With DFT (r2SCAN), we obtain for a (11-20)-oriented surface of AgCu in P3m1, #156 (thickness t = 5.5 Å) a work function Φ of 4.2 eV.

With r2SCAN+SOC, we obtain for the (100) surface of Ge2SiC in Pmn21 (7.7 Å film) a work function Φ of 4.8 eV.

Calculations on a (0 1 0)-oriented surface of MnVP2 in Pmn21, #31 (thickness t = 10.6 Å) with DFT (PBE) (remark: doubtful) yield a work function Φ of 4.6 eV.

Calculations on a 2D sheet of VOBr in Pmmn, #59 (layer count 1) with DFT-LDA yield a work function Φ of 5.0 eV.

With AM05, we obtain for a (1 0 0)-oriented surface of Sn in Imma, #74 (thickness t = 5.8 Å) a work function Φ of 3.9 eV. In experiments on Sn (I41/amd), the work function is 4.4 eV ((100) face).

With DFT (PBE), we obtain for a (1 0 0)-oriented surface of rutile VO2 (thickness t = 6.9 Å) a work function Φ of 5.8 eV. As measured, VO2 (P21/c) has a work function of 4.81 eV.

With DFT (r2SCAN), we obtain for a (1 1 0)-oriented surface of LaNi2SiGe in I4mm, #107 (thickness t = 4.1 Å) a work function Φ of 3.8 eV.

Calculations on the (11-20) surface of CuGa2SiN4 in P-6m2 (6.4 Å film) with DFT (PBE) yield a work function Φ of 5.4 eV.

With DFT (PBE), we obtain for a (1 1 0)-oriented surface of TiCrN2 in P4/mmm, #123 (thickness t = 8.3 Å) a work function Φ of 3.1 eV.

With DFT (PBEsol), we obtain for a (11-20)-oriented surface of AgIn in P-6m2, #187 (thickness t = 9.5 Å) a work function Φ of 4.1 eV.

With r2SCAN+D4, we obtain for a (1 1 0)-oriented surface of ordered Sr0.5Ca0.5 in P4/mmm, #123 (thickness t = 11.5 Å) a work function Φ of 2.6 eV.

With DFT (r2SCAN), we obtain for a film with its surfaces parallel to the (001) planes of NiSi (around 9 Å in thickness) a work function Φ of 4.8 eV.

Calculations on a (1 1 0)-oriented surface of ordered Si0.5Sn0.25Ge0.25 in P4/mmm, #123 (thickness t = 10.9 Å) with DFT (r2SCAN) yield a work function Φ of 4.6 eV.

Calculations on the (110) surface of FeAl in Pm-3m (4.1 Å film) with DFT-LDA yield a work function Φ of 4.5 eV.

With PW91, we obtain for a film with its surfaces parallel to the (001) planes of ScAg2 (ca. 14 Å thick, outermost silver exchanged for zinc) a work function Φ of 3.9 eV.

Calculations on a (1 0 0)-oriented surface of TiMoC in I-4m2, #119 (thickness t = 8.5 Å) with DFT (PBEsol) yield a work function Φ of 4.1 eV.

With DFT-LDA, we obtain for a (1 0 0)-oriented surface of TiSi2-type TiGe2 (thickness t = 3.7 Å) a work function Φ of 4.3 eV.

With DFT (PBEsol), we obtain for the (001) surface of rock-salt InN in Fm-3m (4.7 Å film) a work function Φ of 4.3 eV.

Calculations on a (10-10)-oriented surface of NiAs-type TiS (thickness t = 11.0 Å) with DFT (PBE) yield a work function Φ of 4.0 eV.

Calculations on a (1 0 0)-oriented surface of TiMoN in Imma, #74 (thickness t = 4.1 Å) with optB88-vdW yield a work function Φ of 3.6 eV.

With vdW-DF-C09, we obtain for a (1 0 0)-oriented surface of NiAl in C2/m, #12 (thickness t = 16.0 Å) a work function Φ of 4.3 eV. When NiAl (CsCl structure (B2), Pm-3m) is measured, the work function is 4.81 eV ((110) face, photoemission low-energy cutoff).

Calculations on the (010) surface of GeSi3C3Sn in Cm (10.3 Å film) with DFT (PBEsol) yield a work function Φ of 5.0 eV.

Calculations on the (010) surface of β-ZrSi in Cmcm (14.9 Å film) with WC yield a work function Φ of 3.3 eV.

With WC, we obtain for the (010) surface of CoCuGeSi in Pmn21 (16.9 Å film) a work function Φ of 4.7 eV.

Calculations on a (1 0 0)-oriented surface of GaAl5 in C2/m, #12 (thickness t = 12.1 Å) with DFT (r2SCAN) yield a work function Φ of 4.3 eV.

Calculations on a (10-10)-oriented surface of hexagonal close-packed Sr (thickness t = 10.8 Å) with r2SCAN+D4 yield a work function Φ of 2.6 eV. As measured, Sr (Fm-3m) has a work function of 2.74 eV (mean of literature values, surface cleanliness less certain).

With DFT (PBE), we obtain for the (110) surface of Hf2MnCo in P4/mmm (4.4 Å film) (remark: doubtful) a work function Φ of 3.9 eV.

Calculations on a (10-10)-oriented surface of 3R-CuRhO2 (thickness t = 5.4 Å) with PW91 yield a work function Φ of 5.0 eV.

Calculations on a Bi atom occupying a Se lattice site (Bi_Se) in a sheet of SnPtS2Se2 (8.33% Bi doping) with DFT (PBEsol) (remark: doubtful) yield a work function Φ of 5.7 eV.

With PBE+D3(BJ), we obtain for a 2D sheet of MnGa2S4 in R3m, #160 (layer count 1) (remark: doubtful) a work function Φ of 5.6 eV.

Calculations on the (11-20) surface of TiTaC in P3m1 (7.6 Å film) with DFT (PBEsol) yield a work function Φ of 3.4 eV.

With DFT (PBEsol), we obtain for a (0 0 1)-oriented surface of B1 ZrN (thickness t = 6.9 Å) a work function Φ of 2.2 eV. Experiment gives ZrN (Fm-3m) a work function of 3.9 eV.